Simulation summary

DFT (r2SCAN) predicts that BeAlAsTe (Pmn2_1) has a ρ of 4.34 g/cm3, an energy above the convex hull of competing phases of 16 meV per atom and an E_coh of 3.66 eV per atom.

HSE06 with independent particles gives α-TeO2 an Abbe value based on the HSE06 electronic structure of 21.7, an ion-clamped IPA dielectric constant computed on HSE06 bands of 4.44 and an optical absorption coefficient at 193 nm (HSE06 bands) of 72.22 per μm. In experiments on it, the electronic permittivity is 5.38 (alpha, tetragonal paratellurite, single crystal, along c, 300 K, FT-IR reflectance).

hybrid DFT (HSE06) gives CrWO4 (P-1) a calculated E_g (direct) of 1.85 eV, a ρ of 8.03 g/cm3 and an energy above the convex hull of competing phases of 44 meV per atom.

DFT (r2SCAN) predicts that Fe2P-type Mn2P (P-62m) (remark: the magnetic order is undecided) has a maximum local magnetic moment of 3.47 μ_B, a magnetization of 1.29 T, a Fermi-level spin polarization magnitude of 33 % and a lowest energy among non-FM spin configurations, referenced to FM of -26 meV per magnetic atom. As measured, it has an ordered moment of 0.02 μB (hexagonal, for Mn, 4.2 K, Mn I site).

a learned potential, on a structure that the potential relaxed and DFT didn't predicts that Sc3TeSe (R3m) has an equilibrium volume V_0 from ML force field relaxation only (no DFT relaxation) of 23.43 Å³ per atom, a MLIP formation energy (MLIP-relaxed structure, no DFT relaxation) of -1.162 eV per atom and a ΔE_MLIP vs. competing phases (MLIP-relaxed, not DFT-relaxed) of 108 meV per atom.

DFT (r2SCAN) gives AcSn3 (Fm-3m) a calculated bandgap energy of 0.00 eV.

AMSET without the carriers' screening of phonons (r2SCAN's bands fitted to HSE06's, with spin-orbit coupling) gives Ag3AuIn2Ga2Te8 (P2) a Fröhlich scattering fraction for holes in the impurity-free crystal at 900 K of 90 %, an AMSET p-type PF_best/PF_worst at 900 K and the optimal doping for the best axis of 2.1, a maximum p-type power factor along the best axis at 900 K from AMSET of 19.7 μW/(cm K²), a p-type conductivity at p = 10¹⁹ cm⁻³ and 900 K (AMSET) of 41 S/cm and a hole drift mobility μ computed using AMSET at a carrier density of 10¹⁹ cm⁻³ and 900 K of 25 cm² V⁻¹ s⁻¹.

DFT (r2SCAN) predicts that Cs9AuO (Cmmm) has a net spin moment of 0.00 Bohr magnetons per atom.

Boltzmann equation in the hybrid HSE06 predicts that T′-La2CuO4 (I4/mmm) (temperature: 300) (remark: without scattering by spins, k-mesh untested) has an orientation-averaged phonon thermal conductivity at room temperature calculated with the HSE06 hybrid functional of 7.2 W m-1 K-1, a κ_L along the lowest-κ direction at room temperature (HSE06, BTE) of 4.54 W m-1 K-1 and a max-to-min anisotropy ratio of the phonon thermal conductivity at room temperature from HSE06 BTE calculations of 1.88.

hybrid DFT (HSE06) predicts that NaZn2InTe4 (I-42m) has a calculated bandgap energy of 1.84 eV.

DFT (r2SCAN) predicts that LiPd2Ga (P4/mmm) has an E_f of -0.68 eV per atom.

r2SCAN+rVV10 predicts that the (130) surface of Ba4InO (Cmcm) (remark: perhaps lowered by a distortion) has a surface energy σ of 0.49 J/m^2.

r2SCAN, from the optical spectrum predicts that WAl2C2O (R3m) has a plasma frequency of the Drude term of 3.27 eV.

DFT-PBEsol gives Ti3Cr2Ge3 (P6_3/mcm) a bulk modulus B of 173 GPa.

DFT (r2SCAN) gives SrSi2 (P42/mmc) a ρ of 3.46 g/cm3, an energy above the convex hull of competing phases of 47 meV per atom, an E_coh of 4.09 eV per atom and a density of states at the Fermi level of 0.25 per eV per atom. As measured, SrSi2 (cubic, P4332) has a density of 3.45 g/cm³ (about 1.5 wt% Ca impurity, X-ray density).

r2SCAN+rVV10 predicts that Ag2ZnSnTe4 (I-4) (temperature: 300) has a lattice thermal conductivity along the c axis at room temperature (BTE, r2SCAN) of 1.53 W m-1 K-1.

Boltzmann equation in r2SCAN+rVV10 gives RaBaCe2As4 (Imma) (temperature: 300) a directionally averaged lattice thermal conductivity κ_L at room temperature from the r2SCAN phonon BTE of 4.05 W m-1 K-1, a κ_lat along the lowest-conductivity axis (T = 300 K, BTE, r²SCAN) of 3.89 W m-1 K-1, a κ_ph anisotropy ratio (max/min, 300 K, r2SCAN-BTE) of 1.08, a mean relative phonon linewidth at room temperature (BTE, r2SCAN) of 0.90 % and a r2SCAN BTE coherent share of κ_lat at room temperature of 3.64 %.

Boltzmann equation in r2SCAN predicts that 2H-SiC (P6_3mc) (temperature: 300) has a directionally averaged lattice thermal conductivity κ_L at room temperature from the r2SCAN phonon BTE of 477.15 W m-1 K-1, a lattice thermal conductivity along the least conductive direction at room temperature (r2SCAN) of 429 W m-1 K-1, a κ_ph anisotropy ratio (max/min, 300 K, r2SCAN-BTE) of 1.17, a mean relative phonon linewidth at room temperature (BTE, r2SCAN) of 0.13 % and a r2SCAN BTE coherent share of κ_lat at room temperature of 0.01 %. Experiment gives SiC (hexagonal (4H/6H)) a thermal conductivity of 500 W/(m K).

DD-r2SCANH with spin-orbit coupling gives CsRu(CN)3 (P4bm) a calculated bandgap energy of 4.65 eV.

DFT (r2SCAN) predicts that ordered Ge0.5Si0.5O2 (Cmmm) (temperature: 300) has a lattice thermal conductivity along the c axis at room temperature (BTE, r2SCAN) of 68.61 W m-1 K-1.

DFT (r2SCAN) gives Sr3LaTiNb3O12(41-50) surface (R-3m) a surface energy σ of 1.39 J/m^2.

hybrid DFT (HSE06) gives PtSeS (F-43m) a calculated bandgap energy of 1.67 eV.

DFT (r2SCAN) predicts that GdAgTi2O6 (Pmc21) has a net spin moment of 0.00 Bohr magnetons per atom.

r2SCAN+rVV10 gives Li2IrF (P63/mmc) a calculated bandgap energy of 0.00 eV.